With vdW-DF-cx, we obtain for In_Zn in CuZnO₂ in R3m (14.3% In doping) an electronic DOS in a window of about ±0.4 eV centered on the Fermi energy of 0.585 states/eV per atom.
Calculations on a neutral Se-on-Pd antisite in PtPdSe2S2 in P21/c (24-atom cell) with rev-vdW-DF2 yield an average displacement of first-nearest-neighbor atoms away from the defect site of 0.188 Å and a largest host-atom relaxation distance of 0.231 Å.
Calculations on tetragonal caesium superoxide with DFT (PBEsol) yield a ΔEf of -0.88 eV/atom. Experimentally, it has a formation enthalpy of -286.2 kJ/mol (single crystal, 298 K).
Calculations on a free-standing 2D crystal of CdI2-type hafnium(IV) selenide (3-layer slab) with PBE+D3(BJ) yield a calculated VBM–CBM gap of 0.38 eV. In the lab, bulk HfSe2 (CdI2-type layered hexagonal, P-3m1) shows a band gap of 1.22 eV (single crystal, 300 K, optical absorption).